Calculated properties

According to HSE06, Bi2PbS4 (C2/m) has a computed Eg (direct) of 1.80 eV.
According to r²SCAN, CaLiPb2 (Fm-3m) has a theoretical density of 7.17 g/cm3, an energy above the lowest-energy combination of other phases of 38 meV atom⁻¹, a crystal binding energy relative to isolated atoms of 2.77 eV atom⁻¹ and a density of states at the Fermi level of 0.44 per eV per atom.
According to r²SCAN, B2Li3Mg2Zr2 (P-6m2) has a formation energy of -0.3 eV atom⁻¹.
According to r²SCAN, AgCu2NiS4 (I-42m) (remark: the magnetic order is undecided) has a max. atomic moment of 0.74 μ_B, a Js of 0.00 T, a spin polarization ratio at the Fermi energy (absolute value) of 0.0 % and a ferromagnetic stabilization energy relative to the lowest competing magnetic order of -3 meV per magnetic atom.
At the r2SCAN+U level, cubic perovskite F3KV shows a volume of 14 Å3/atom. Measurements on it find a volume of 14.10 Å³/atom (diffraction).
According to r²SCAN, BaGa2Ge2 (I4/mmm) has a computed E_gap of 0.0 eV.
According to r²SCAN, BIrPtTh (P3212) has a volume of 17 Å3/atom.
According to r2SCAN+rVV10, Cl3ORu (P42/mnm) has a theoretical density of 3.66 g/cm3, an energy above the lowest-energy combination of other phases of 21 meV atom⁻¹ and a crystal binding energy relative to isolated atoms of 3.51 eV atom⁻¹.
According to HSE06, TlHgF2 (C2/m) has a computed Eg (direct) of 2.61 eV.
At the r²SCAN level, Bi4SrY2Zn2 (P63/mmc) shows a formation energy of -0.6 eV atom⁻¹.
At the r2SCAN+rVV10 level, CsO2Sb (C2/c) shows a net magnetization of 0.0 μ_B/atom.
According to r2SCAN+U fit to orders, mean field, CoCsO2 (Pnma) (transition: Néel) has a mean-field Néel temperature T_N from energy mapping of 1310 K.
According to r²SCAN, CI3La3O2 (P-1) has a net magnetization of 0.0 μ_B/atom.
At the r2SCAN+rVV10 level, Co2PtS3 (P-4m2) shows a theoretical density of 6.37 g/cm3, an energy above the lowest-energy combination of other phases of 29 meV atom⁻¹ and a crystal binding energy relative to isolated atoms of 4.70 eV atom⁻¹.
According to r2SCANh, CdGeK2O4 (I-4) has a computed Eg (direct) of 3.89 eV, a theoretical density of 4.12 g/cm3 and an energy above the lowest-energy combination of other phases of -1 meV atom⁻¹.
According to r2SCAN+U, LiCdWF8 (I-4) has a volume of 12 Å3/atom.